Calculations on antiperovskite CInSc3 with PBEsol yield a crystallographic density Dx of 4.761 g/cm³, an avg. NN distance rNN of 2.438 angstrom, a lattice constant a of 4.502 angstrom and an average nearest-neighbor distance at the 6-coordinate C site of 2.251 angstrom. Experimentally, it has a = 4.54 Å (powder). Calculations on MoSiW (F-43m) with PBEsol yield a crystallographic density Dx of 9.847 g/cm³, an avg. NN distance rNN of 2.564 angstrom, a lattice constant a of 5.922 angstrom and an average nearest-neighbor distance at the 8-coordinate Mo site of 2.564 angstrom. With PBEsol, we obtain for AlIn2Sb3 (Imm2) a crystallographic density Dx of 5.261 g/cm³, an avg. NN distance rNN of 2.720 angstrom, a lattice constant a of 4.529 angstrom, a b of 13.56 angstrom, a c-axis lattice parameter of 6.391 angstrom and an average nearest-neighbor distance at the 4-coordinate Sb site of 2.771 angstrom. Calculations on L12 Ir3Zr (+3% biaxial strain in the (001) plane) with PBEsol yield a crystallographic density Dx of 17.68 g/cm³, an avg. NN distance rNN of 2.785 angstrom, a min. Zr–1NN distance of 2.785 angstrom, a distance from Zr to its farthest first-shell neighbor of 2.865 angstrom and an out-of-plane strain normal to (001) of -2.840 %. With PBEsol, we obtain for NaCl-type CdTe a crystallographic density Dx of 7.355 g/cm³, an avg. NN distance rNN of 3.003 angstrom, a lattice constant a of 6.007 angstrom and a shortest interatomic distance involving Cd of 3.003 angstrom. Experiment gives CdTe (F-43m) a density of 5.854 g/cm³ (single crystal, 293 K). Calculations on half-Heusler MgPtSb (F-43m) with PBEsol yield a crystallographic density Dx of 9.169 g/cm³, an avg. NN distance rNN of 2.717 angstrom, a lattice constant a of 6.275 angstrom and an average nearest-neighbor distance at the 8-coordinate Pt site of 2.717 angstrom. In the lab, MgPtSb (F-43m) shows a = 6.263 Å (filled zincblende type). Calculations on Pt3Cu (P-6m2) with PBEsol yield a crystallographic density Dx of 18.83 g/cm³, an avg. NN distance rNN of 2.652 angstrom, a lattice constant a of 2.704 angstrom, a c-axis lattice parameter of 9.033 angstrom and an average nearest-neighbor distance at the 12-coordinate Pt site of 2.744 angstrom. With PBEsol, we obtain for Mg8Pb3Si (Pm-3m) a crystallographic density Dx of 4.667 g/cm³, an avg. NN distance rNN of 2.845 angstrom, a lattice constant a of 6.697 angstrom, an average distance between Pb and its 8 nearest neighbours of 2.928 angstrom and an average distance between Si and its 8 nearest neighbours of 2.817 angstrom. Calculations on CuMgPdSn (F-43m) with PBEsol yield a crystallographic density Dx of 8.063 g/cm³, an avg. NN distance rNN of 2.756 angstrom, a lattice constant a of 6.365 angstrom and an average nearest-neighbor distance at the 8-coordinate Cu site of 2.756 angstrom. With PBEsol, we obtain for YSi2 (P6/mmm) a crystallographic density Dx of 4.315 g/cm³, an avg. NN distance rNN of 2.584 angstrom, a lattice constant a of 4.072 angstrom, a c-axis lattice parameter of 3.887 angstrom and an average nearest-neighbor distance at the 3-coordinate Si site of 2.351 angstrom. Experiment gives it a density of 4.265 g/cm³ (hexagonal, X-ray) and a = 3.83, c = 4.14 Å (diffraction). Calculations on bcc Li (+0.8% biaxial strain in the (001) plane) with PBEsol yield a crystallographic density Dx of 0.571 g/cm³, an avg. NN distance rNN of 2.971 angstrom, a min. Li–1NN distance of 2.971 angstrom, a distance from Li to its farthest first-shell neighbor of 2.971 angstrom and an out-of-plane strain normal to (001) of -1.921 %. Experiment gives unstrained Li (bcc, Im-3m) a density of 0.53 g/cm³ (298 K). With PBEsol, we obtain for face-centered cubic Pb a crystallographic density Dx of 11.47 g/cm³, an avg. NN distance rNN of 3.487 angstrom, a lattice constant a of 4.932 angstrom and an average nearest-neighbor distance at the 12-coordinate Pb site of 3.487 angstrom. When it is measured, the density is 11.34 g/cm³ (at STP) and a = 4.95 Å (cF4, 298 K). With PBEsol, we obtain for ClF3Li4 (Pm-3m) a crystallographic density Dx of 2.375 g/cm³, an avg. NN distance rNN of 2.190 angstrom, a lattice constant a of 4.380 angstrom, an average distance between F and its 6 nearest neighbours of 2.190 angstrom and an average distance between Cl and its 6 nearest neighbours of 2.190 angstrom. With PBEsol, we obtain for O4SiTi (F-43m) a crystallographic density Dx of 1.880 g/cm³, an avg. NN distance rNN of 1.655 angstrom, a lattice constant a of 7.908 angstrom and an average nearest-neighbor distance at the 4-coordinate Ti site of 1.797 angstrom. Calculations on NbRuSi2 (I-4m2) with PBEsol yield a crystallographic density Dx of 7.401 g/cm³, an avg. NN distance rNN of 2.570 angstrom, a lattice constant a of 3.635 angstrom, a c-axis lattice parameter of 8.496 angstrom and an average nearest-neighbor distance at the 12-coordinate Si site of 2.720 angstrom. Calculations on GaInN3Sc (I4mm) with r2SCAN yield a crystallographic density Dx of 6.628 g/cm³, an avg. NN distance rNN of 2.123 angstrom, a lattice constant a of 3.200 angstrom, a c-axis lattice parameter of 13.29 angstrom and an average nearest-neighbor distance at the 6-coordinate Ga site of 2.212 angstrom. With PBEsol, we obtain for Pd (Fm-3m) (-1% biaxial strain in the (001) plane) a crystallographic density Dx of 12.20 g/cm³, an avg. NN distance rNN of 2.714 angstrom, a min. Pd–1NN distance of 2.714 angstrom, a distance from Pd to its farthest first-shell neighbor of 2.748 angstrom and an out-of-plane strain normal to (001) of 1.495 %. Measurements on unstrained Pd (cubic, Fm-3m) find a density of 12 g/cm³ (293 K). With PBEsol, we obtain for Heusler GeLiPd2 (-2% uniaxial strain along [001]) a crystallographic density Dx of 9.044 g/cm³, an avg. NN distance rNN of 2.594 angstrom, a min. Ge–1NN distance of 2.594 angstrom, a distance from Ge to its farthest first-shell neighbor of 2.594 angstrom and a mean transverse normal strain of 1.030 %. With PBEsol, we obtain for rock salt MgSe (Fm-3m) a crystallographic density Dx of 4.243 g/cm³, an avg. NN distance rNN of 2.724 angstrom, a lattice constant a of 5.448 angstrom and an average nearest-neighbor distance at the 6-coordinate Mg site of 2.724 angstrom. Experiment gives it a density of 4.21 g/cm³ (rock salt) and a = 5.45 Å (rock-salt, 298 K). With PBEsol, we obtain for AlAs3B2 (I-4m2) a crystallographic density Dx of 4.597 g/cm³, an avg. NN distance rNN of 2.163 angstrom, a lattice constant a of 3.550 angstrom, a c-axis lattice parameter of 15.67 angstrom and an average nearest-neighbor distance at the 4-coordinate B site of 2.119 angstrom. Calculations on AlBP2 (P3m1) with PBEsol yield a crystallographic density Dx of 2.625 g/cm³, an avg. NN distance rNN of 2.080 angstrom, a lattice constant a of 3.488 angstrom, a c-axis lattice parameter of 5.988 angstrom and an average nearest-neighbor distance at the 4-coordinate B site of 2.072 angstrom. Calculations on Cd2Se3Zn (I-4m2) with PBEsol yield a crystallographic density Dx of 5.571 g/cm³, an avg. NN distance rNN of 2.547 angstrom, a lattice constant a of 4.183 angstrom, a c-axis lattice parameter of 17.96 angstrom and an average nearest-neighbor distance at the 4-coordinate Se site of 2.574 angstrom. Calculations on LaZn3 (Pm-3m) with PBEsol yield a crystallographic density Dx of 6.632 g/cm³, an avg. NN distance rNN of 3.095 angstrom, a lattice constant a of 4.378 angstrom and an average nearest-neighbor distance at the 12-coordinate Zn site of 3.095 angstrom.